Calculated properties

According to PBEsol, B2 YRh(110) [Pm-3m, #221] (thickness t = 12.0 Å) has a density of states within about 0.2 eV of the Fermi level of 0.652 states/eV per atom. According to PBE+D3(BJ), Ti substituting for Pt (next to 6 Se) in PtSSe [P3m1] (1 in 8) has a lattice constant a of 3.586 Å, a lattice constant c of 10.68 Å, a mean distance from the doped site to its 6 nearest neighbours of 2.576 Å and a change in volume per atom of 0.499 %. According to HSE06@PBE, CsNaH2O2 [Pm] has a calculated band gap of 4.11 eV. According to PET-MAD-S 1.6 (machine-learned potential), trigonal C1 N2 Ti3 [P-3m1, #164] has a shear modulus (Hill average) of 165.9 GPa, a Young's modulus (Hill average) of 408.1 GPa, an elastic constant C11 of 466.3 GPa, an elastic constant C12 of 139.7 GPa, an elastic constant C13 of 155.4 GPa and an elastic constant C33 of 433.5 GPa. According to HSE06, trigonal Al1 Ga1 In4 N6 [P3m1, #156] has a calculated widest gap near the Fermi level of 1.269 eV and a calculated gap between filled and empty levels of 1.269 eV. According to HSE03, I-Cu2WS4 [I-42m] has a calculated band gap of 2.11 eV. Experimentally, Cu2WS4 (I-42m) has an optical gap of 2.1 eV (roughly, at an unstated temperature, by diffuse reflectance, on a powder). According to PET-MAD-S 1.6 (machine-learned potential), aluminum at the silicon position in rhombohedral zinc silicon nitride [R3m, #160] (site fraction 1/7) has a substitution energy of -0.60 eV. At the SevenNet-l3i5 (machine-learned potential) level, the neutral silicon vacancy in zinc silicate phase II (28-atom supercell, elemental reference states) shows a formation energy of 14.21 eV. According to PBEsol, the (111) surface of TiAg3 [Pm-3m] (9.4 Å film) has a net magnetic moment of 0.50 μB per atom. At the r2SCAN level, monoclinic As1 Cr1 P1(100) [C2/m, #12] (thickness t = 10.9 Å) (remark: doubtful) shows a density of states within about 0.2 eV of the Fermi level of 0.461 states/eV per atom. According to PBE0, a neutral zirconium antisite on the titanium site (5-fold site) in monoclinic O9 Pb3 Ti2 Zr1 [Pm, #6] (supercell of 30 atoms) has a calculated widest gap near the Fermi level of 4.168 eV and a calculated gap between filled and empty levels of 4.168 eV. According to PET-OMat-S (machine-learned potential), a neutral N vacancy in HfTiN2 [P-6m2] (36-atom cell, from the pure elements) has a formation energy of 3.22 eV. At the rev-vdW-DF2 level, a two-dimensional crystal of monoclinic indium monoselenide (2 ML) shows an ionization potential of 5.61 eV. According to PET-OMat-S (machine-learned potential), tetragonal As2 Fe2 K1(101) [I4/mmm, #139] (thickness t = 7.1 Å) has a surface energy of 0.80 J/m². According to WC, a two-dimensional crystal of chromium tribromide has an ionization potential of 6.30 eV. According to PBE, Nb substituting for W in a sheet of WTe2 (12.5% Nb) has a work function of 4.57 eV. At the PBE+D3(BJ) level, a two-dimensional crystal of monoclinic Bi3 Sb1 Te6 [Pm, #6] (2 ML) shows a mean distance to the nearest neighbour of 3.061 Å, a height between the outermost atoms of 17.68 Å and a mean spacing of the layers of 10.15 Å. According to MACE-MPA-0 (machine-learned potential), tungsten has a bulk modulus of 368 GPa. As measured, W (Im-3m) has a bulk modulus of 323.2 GPa (bcc). At the PBEsol level, monoclinic Cd1 S4 Te1 Zn4 [Cm, #8] shows a volume of 22.0 Å³ per atom. At the PBE level, manganese at the nickel position in tetragonal yttrium nickel borocarbide [I4/mmm, #139] (x_Mn = 25%) shows a lattice constant a of 3.543 Å, a lattice constant c of 10.57 Å, a mean distance from the doped site to its 4 nearest neighbours of 2.080 Å and a change in volume per atom of 1.478 %. At the LDA level, the (110) surface of NiFe [P4/nmm] (7.0 Å film) shows a net magnetic moment of 1.69 μB per atom. At the PBE level, rock-salt hafnium nitride shows a volume of 11.8 Å³ per atom. In experiments on HfN (Fm-3m), the volume is 11.53 Å³/atom (diffraction). At the PBEsol level, the neutral scandium vacancy (site 1 of 4) in monoclinic Al1 In1 N6 Sc4 [Cm, #8] (supercell of 36 atoms) (remark: doubtful: the moment doesn't fit the electron count, so bands are partly filled on this k-mesh) shows a net spin moment of the cell of 1.797 μB and a largest spin moment on one atom of 0.220 μB. According to PET-MAD-S 1.6 (machine-learned potential), monoclinic Ge1 N4 Si2(010) [P2_1/m, #11] (thickness t = 6.0 Å) has a surface energy of 2.64 J/m².